Simulation summary

1. TaV₂P₆ (C2/m, no. 12): r2SCAN volume 14.4 A^3/atom
2. Ra₆TmAc(BO₃)₆ (R3̄, no. 148): PBE0 volume 15.7 A^3/atom
3. Mn₂NSe (I4̄2d, no. 122): r2SCAN volume 16.5 A^3/atom
4. MoTeO₆ (R3̄, no. 148): r2SCAN volume 12.1 A^3/atom
5. CuNiVO4 (Cmcm): r2SCAN volume 10.6 A^3/atom
6. Ba₂YNbO₆ (Fm3̄m, no. 225): r2SCAN volume 15.1 A^3/atom; vs experimental value: volume 14.99 Å³/atom (diffraction)
7. Fe2Co3Al (P4/mmm): r2SCAN volume 11.4 A^3/atom
8. NaCaPbInSe₄ (Imma, no. 74): r2SCAN volume 25.7 A^3/atom
9. Sr₄Dy₂NiAl₂O₁₁ (Immm, no. 71): r2SCAN volume 12.5 A^3/atom
10. KAl₃SnP₄ (P3m1, no. 156): r2SCAN+rVV10 volume 23.0 A^3/atom
11. Ba₂AgBi (Fm3̄m, no. 225): HSEsol volume 36.0 A^3/atom
12. ZrNbCN (P6₃mc, no. 186): r2SCAN volume 11.7 A^3/atom
13. MgIn (Fd3̄m, no. 227): r2SCAN volume 23.4 A^3/atom; vs experimental value: MgIn (P4/mmm): volume 23.03 Å³/atom (diffraction)
14. chalcopyrite AgGaTe₂: r2SCAN+rVV10 volume 30.1 A^3/atom; vs experimental value: volume 29.51 Å³/atom (diffraction)
15. BiGaO₃ (Pm, no. 6): r2SCAN volume 13.0 A^3/atom
16. CuAuAl2Te4 (I-42m): HSE06 volume 28.7 A^3/atom
17. ScMgRuAu (F-43m): PBEsol volume 16.4 A^3/atom
18. CrWS4 (P-6m2): r2SCAN+rVV10 volume 17.6 A^3/atom
19. CaHfZrN3 (P3m1): r2SCAN volume 12.7 A^3/atom
20. Lu₃HfTe₄ (R3̄m, no. 166), spin-paired calculation: r2SCAN+rVV10 volume 26.2 A^3/atom
21. HfOSe (P2₁3, no. 198): rev-vdW-DF2 volume 16.3 A^3/atom
22. BaPtP₂O₇ (Pnna, no. 52): r2SCAN+rVV10 volume 14.4 A^3/atom
23. MgCoB4 (Cmmm): r2SCAN volume 8.4 A^3/atom
24. Ti₃Po₂O₁₀ (Pbcn, no. 60): HSE06 volume 11.8 A^3/atom
25. CsHoCoSe3 (Cmcm): r2SCAN+rVV10 volume 29.0 A^3/atom
26. PF3 (Pc), no spin: r2SCAN+rVV10 volume 16.3 A^3/atom
27. CaPrSiBr (R3m, no. 160): r2SCAN+rVV10 volume 29.4 A^3/atom
28. Ta₂MoSi₆ (C222, no. 21): r2SCAN volume 14.0 A^3/atom
29. B1 ScSb: r2SCAN+rVV10 volume 25.1 A^3/atom; vs experimental value: volume 25.14 Å³/atom (diffraction)
30. LuReN2 (I-42d): r2SCAN volume 12.7 A^3/atom
31. Al2SiO5 (R32): r2SCAN volume 10.3 A^3/atom; vs experimental value: Al2SiO5 (P-1): volume 9.17 Å³/atom (diffraction)
32. ZnBeTeSe (R3m, no. 160): r2SCAN+rVV10 volume 22.4 A^3/atom